Computed values

Task: estimate the r²SCAN result for tetragonal Ca2Pd4Ga3Si (space group #115).
Answer: CIELAB lightness 88, redness (a*) -2, CIELAB b* 10 and chroma (C*_ab) 10

Task: estimate the r²SCAN result for tetragonal Ti4Fe5Zn (space group #123).
Answer: avg. Bader charge (Ti) 1.20 e, avg. Bader charge (Fe) -0.92 e and avg. Bader charge (Zn) -0.22 e

In experiments on Sr3BiN (Pm-3m), the optical gap is 0.89 eV (at an unstated temperature, by diffuse reflectance, on a powder).
Task: estimate the r2SCAN+rVV10 result for hexagonal Sr3BiN (space group #194).
Answer: theoretical minimum direct band gap with spin-orbit coupling 0.58 eV

Task: estimate the r²SCAN result for rhombohedral Mg4Ag2Au (space group #166).
Answer: interband ε_2 at 0.5 eV 57, interband ε_2 at 0.75 eV 55, interband ε_2 at 1 eV 66, interband ε_2 at 1.25 eV 38, interband ε_2 at 1.5 eV 25 and interband ε_2 at 2 eV 16

Q: What does r2SCAN+rVV10 give for La3SiBr3 (space group I4132)?
A: The N(E_F) is 0.39 per eV per atom.

Q: What does GW (G0W0@r2SCAN) give for monoclinic LiSmO2 (space group #14) (remark: 4f levels left out)?
A: The theoretical band gap E_g is 5.98 eV.

Task: estimate the r2SCAN+rVV10 result for orthorhombic Y9C4OI8 (space group #59).
Answer: Y–O nearest-neighbor distance 2.16 Å, Y–C nearest-neighbor distance 2.47 Å and Y–I nearest-neighbor distance 2.97 Å

Task: estimate the r²SCAN result for Sr2Pd3Sn (space group R-3m).
Answer: avg. Bader charge (Sr) 1.32 e, avg. Bader charge (Pd) -0.81 e and avg. Bader charge (Sn) -0.20 e

Task: estimate the r²SCAN result for Ba3Zn2Si4 (space group C2/m).
Answer: reflectance at 450 nm 39 %, reflectance at 550 nm 39 %, reflectance at 633 nm 39 % and reflectance at 650 nm 39 %

Task: estimate the r²SCAN result for tetragonal La2Pt4Sn3Sb (space group #115).
Answer: cell volume per atom 22.9 A^3/atom

Q: What does r²SCAN give for Ca2Cu3AgAs4 (space group P-4m2)?
A: The principal EFG component V_zz at the Ca site is 0.96 ×10²¹ V/m², the η of the EFG at Ca is 0.04, the magnitude of the Ca quadrupole coupling constant is 0.950 MHz, the maximum calcium nuclear quadrupole resonance (NQR) frequency is 0.204 MHz, the principal EFG component V_zz at the Ag site is -0.97 ×10²¹ V/m² and the η of the EFG at Ag is 0.00.

Q: What does r²SCAN give for hexagonal Sr2Zn6Si3 (space group #189)?
A: The unscreened intraband plasma energy is 2.97 eV, the smallest principal Drude plasma energy ħω_p is 2.07 eV, the position of the lowest plasmon resonance is 13.10 eV, the interband absorption onset energy is 0.40 eV, the solar energy absorption of an opaque layer is 51 % and the light transmittance τ_v of a 10 nm layer is 18 %.

Task: estimate the r2SCAN + spin-orbit coupling result for monoclinic Cs3YF6 (space group #14).
Answer: valence-band spin splitting 0.00 meV, valence-band linear Rashba/Dresselhaus spin-splitting coefficient 0.00 eV Å, spin splitting Δ_CB 0.00 meV and CB spin-splitting coefficient α 0.00 eV Å

Task: estimate the r2SCAN+U result for orthorhombic GeW6O18 (space group #38).
Answer: enthalpy of formation -2.09 eV/atom

Task: estimate the r2SCAN+rVV10 result for C15H12N4O (space group P-1).
Answer: density-of-states mass of conduction electrons 7.0 m₀, effective density of states in the conduction band at 300 K 4.6e+20 cm^-3, energy separation to the next conduction band 0.03 eV, effective mass of holes 9.3 m₀, hole density-of-states effective mass 6.4 m₀ and effective density of states at the valence band edge at 300 K 4.1e+20 cm^-3

Q: What does r2SCAN + spin-orbit coupling give for RbK3S2 (space group Pmc21)?
A: The valence-band spin splitting is 0.00 meV and the spin splitting Δ_CB is 0.00 meV.